Simulation summary

According to DSH, InGaAl3N5 (Cm, No. 8) has a theoretical widest gap near the Fermi level of 3.677 eV and a theoretical gap between filled and empty levels of 3.677 eV.
At the hybrid DFT (HSE06) level, tin-site arsenic (As_Sn) in Nb6MoSn (Pm-3, No. 200) (1/4 substitution) (remark: doubtful: it includes the strain energy of another functional's geometry) shows a substitution energy of -0.80 eV.
At the DFT (r2SCAN) level, the neutral tin vacancy (V_Sn) (next to 6 Co) in CoCuSn2 (P-6m2, No. 187) (32-atom cell, μ_i = μ_i(pure element)) shows a formation energy of 3.19 eV.
According to DFT (r2SCAN), neutral antisite nickel on the copper sublattice (Ni_Cu) in Co2NiCu (P3m1, No. 156) (36-atom cell, μ_i = μ_i(pure element)) has a formation energy of -0.10 eV.
According to DFT (LDA), a neutral hydrogen interstitial defect (H_i) in Cs2Au2SnS4 (Fddd, No. 70) (36 atoms per supercell) has a net spin moment of the cell of 0.992 μB and a largest spin moment on one atom of 0.160 μB.
According to DFT (r2SCAN), Rh5Sn (Cmmm, No. 65) has a density of states within about 0.4 eV of the Fermi level of 1.117 states/eV per atom.
According to DFT-PBEsol, PtPd3Sb (C2/m, No. 12) has a density of states within about 0.4 eV of the Fermi level of 0.663 states/eV per atom.
At the DFT (r2SCAN) level, neutral antisite cesium on the strontium sublattice (Cs_Sr) in Cs2Sr2AsSb (P4mm, No. 99) (24 atoms per supercell) shows a mean outward shift of the defect site's first shell of neighbours of 0.238 Å and a largest shift of a host atom of 0.378 Å.
According to DFT-PBEsol, Ti2NbSn (Ama2, No. 40) has an elastic Debye temperature of 281.7 K.
According to MACE-MPA-0 (machine-learned potential), Ba8Au2P (C2/m, No. 12) has a formation energy of -0.47 eV per atom.
At the mBEEF level, kesterite CZGS (I-4, No. 82) shows a median energy of the optical transitions of 5.279 eV.
At the DFT-PBEsol level, gold-site platinum (Pt_Au) in LaAuAs (P6_3/mmc, No. 194) (1/8 substitution) shows a density of states within about 0.4 eV of the Fermi level of 0.653 states/eV per atom.
At the DFT-PBEsol level, the neutral tin vacancy (V_Sn) (site 1 of 2) in SnGe3 (C2, No. 5) (Sn-rich environment, 36 atoms per supercell) (remark: doubtful: it relaxed to a cell whose proportions differ from the given one's by over 8%) shows a formation energy of 2.30 eV.
Experiment gives Ta3Au (Pm-3n) a volume of 17.78 Å³/atom (diffraction). At the DFT-PBEsol level, Ta3Au (P4/mmm, No. 123) shows a volume of 17.4 Å³ per atom.
According to DFT (r2SCAN), the (010) surface of IrCo2Cu2Al5 (C2/m) (6.0 Å film) has a work function of 4.71 eV.
According to DFT (LDA), neutral antisite tellurium on the selenium sublattice (Te_Se) in Pb6S3Se2Te (P-3m1, No. 164) (36-atom cell, μ_i = μ_i(pure element)) has a formation energy of 0.51 eV.